Simulation summary

1. wolframite-type NiMoO4, point defect Cu(Ni), site fraction 1/4: GW (G0W0 from r2SCAN) (remark: not the ground state) calculated gap between filled and empty levels 1.334 eV
2. Cd2HgSeTe2 in P3m1: PET-OMat-S (machine-learned potential) elastic constant C44 12.06 GPa, Poisson's ratio (Hill average) 0.332
3. intermetallic La2IrAg(11-20) surface in R-3m, 4.2-Å-thick slab: DFT (PBEsol) work function 3.1 eV
4. calcium palladium nitride (Ca4Pd2N) in I4/mmm: DFT (r2SCAN) density of states within about 0.2 eV of the Fermi level 0.477 states/eV per atom
5. Ti5Ge2Sb in I4/mcm, neutral point defect V(Sb), 32-site supercell: v2-sregTM density of states within about 0.4 eV of the Fermi level 1.128 states/eV per atom
6. eulytine (Bi4Si3O12), point defect Te(Bi), site fraction 1/8: hybrid DFT (HSE06) calculated widest gap near the Fermi level 3.481 eV, calculated gap between filled and empty levels 0.822 eV, net spin moment of the cell 1 μB, largest spin moment on one atom 0.575 μB [expt.: undoped Bi4Si3O12 (I-43d): optical gap 4.35 eV (single crystal, transmission cut-off wavelength)]
7. magnesium cadmium selenide (MgCdSe2) in R-3m, (11-20) facet, 3.9-Å-thick slab: DFT (LDA) electron affinity 4.4 eV
8. iron cobalt germanide (Fe2Co2Ge), slab model of the (0001) surface, ca. 12 Å thick, in the ordered crystal's own setting, outermost Fe sites occupied by Ru: DFT (LDA) net moment 1.3 μB per atom
9. cesium yttrium thallium selenide (CsY2TlSe4) in P-6m2: optPBE-vdW hole mass (harmonic mean over directions) 0.669 m_e
10. lithium barium calcium phosphide (Li2BaCaP2) in P-3m1: r2SCAN+SOC (remark: doubtful: it includes the strain energy of another functional's geometry) energy of formation -1.2 eV per atom
11. Hf3Zr2S6Se4 in P3m1, neutral point defect V(Hf) (next to 6 Se), 45-site supercell: SCAN+rVV10 (remark: doubtful: the moment doesn't fit the electron count, so bands are partly filled on this k-mesh) net spin moment of the cell 3.028 μB, largest spin moment on one atom 0.335 μB
12. Ag2CuAl2 in R3m: DFT (PBEsol) elastic constant C33 204.8 GPa, elastic constant C44 43.40 GPa, Poisson's ratio (Hill average) 0.325, longitudinal speed of sound in a polycrystal 4.882 km/s, transverse speed of sound in a polycrystal 2.487 km/s, elastic Debye temperature 334.2 K
13. SrAgTeF(100) surface in P4/nmm, 4.3-Å-thick slab: hybrid DFT (HSE06) mean distance to the nearest neighbour 2.577 Å, distance between the film's outermost nuclei 3.508 Å, shortest distance between two atoms 2.381 Å
14. tantalum rhodium phosphide (TaRhP) in Pnma: hybrid DFT (HSE06) (remark: doubtful: it includes the strain energy of another functional's geometry) energy of formation -1.0 eV per atom
15. Zr2TiS4Se2 in Cm: r2SCAN+D3(BJ) volume 22 Å³ per atom
16. scandium sulfide (Sc2S3) in Fddd: MACE-MPA-0 (machine-learned potential) volume 21 Å³ per atom